First-principles data

We ran r2SCAN on Y2IrAgC in P4/mmm, tetragonal and found that its ρ is 8.401 g/cc, its ⟨d_NN⟩ is 2.405 Å, its unit-cell parameter a is 5.018 Å, its length of lattice vector c is 3.845 Å and its average Ag-site bond length (22 nearest neighbors) is 3.612 Å.
When Rb2PbZn2S4 in C2/m, monoclinic is calculated with r2SCAN, the calculated electronic band gap is 1.90 eV.
When PdAu2Zn in P4mm, tetragonal is calculated with PBEsol, the θ_D from elastic constants is 202.4 K.
Measurements on Au5Sn (R32) at ambient pressure find a volume of 17.88 Å³/atom (diffraction). When Au5Sn in R32, rhombohedral (at 15 GPa) is calculated with r2SCAN+rVV10, the cell volume per atom is 16.6 Å3/atom.
When Cs2Ca2AsBi in P4mm is calculated with PBEsol, the lowest zone-centre optic mode frequency (negative when imaginary) is 35.65 1/cm.
When Zr3S2Te4 in P3m1, trigonal is calculated with vdW-DF3-opt2, the N(E) within ~0.2 eV of E_F is 0.273 states/eV per atom.
Experimentally, InAs (wurtzite, P63mc) has a band gap of 0.44 eV (nanostructure, 300 K, polarized photocurrent spectroscopy). We ran rev-vdW-DF2 on wurtzite InAs in P63mc, hexagonal and found that its calculated electronic band gap is 0.00 eV.
When Nb3Pd in Pm-3n, cubic is calculated with r2SCAN, the lowest zone-centre optic mode frequency (negative when imaginary) is 77.17 1/cm.
We ran r2SCAN on Mg2Zn2S3Se in R3m, rhombohedral and found that its lowest zone-centre optic mode frequency (negative when imaginary) is 51.85 1/cm, its average lattice thermal conductivity at 300 K is 11.66 W m⁻¹ K⁻¹, its κ_L perpendicular to c at 300 K is 14.20 W m⁻¹ K⁻¹ and its isotopically pure lattice thermal conductivity κ_pure at 300 K, averaged over x, y and z is 12.13 W m⁻¹ K⁻¹.
When K2H2S in C2/c, monoclinic is calculated with PBEsol, the cell volume per atom is 19.9 Å3/atom.
When FrLuSe2 in R-3m, rhombohedral (-0.8% biaxial strain parallel to (10-10)) is calculated with PBEsol, the cell volume per atom is 30.4 Å3/atom.
We ran MS-B86bl on TiNiGe in P-6m2, hexagonal and found that its formation energy per atom is -0.66 eV atom⁻¹.
We ran r2SCAN+rVV10 on Sr2CrNbO6 in C2/m (+1% uniaxial strain along [010]) (remark: not the ground state) and found that its maximum spin magnetic moment on a single atom is 2.486 Bohr magnetons.
We ran r2SCAN on ScAlPAs in R3m, rhombohedral (+1% biaxial strain parallel to (11-20)) and found that its length of lattice vector c is 41.15 Å, its ρ is 2.990 g/cc, its ⟨d_NN⟩ is 2.481 Å, its distance from phosphorus to the closest atom in its first coordination shell is 2.387 Å, its longest P–X distance (X = first-shell neighbor) is 2.592 Å and its perpendicular strain ε_⊥ along the (11-20) normal is -0.879 %.
When ZrMoW4 in F-43m, cubic is calculated with r2SCAN, the ρ is 14.52 g/cc, the ⟨d_NN⟩ is 2.801 Å, the unit-cell parameter a is 7.501 Å and the average Mo-site bond length (16 nearest neighbors) is 3.144 Å.
We ran PBE0 on Na2PbSnCl6 in R3, rhombohedral (uniaxial strain ∥ [0001]: -3%, transverse dimensions constant) and found that its calculated electronic band gap is 5.00 eV.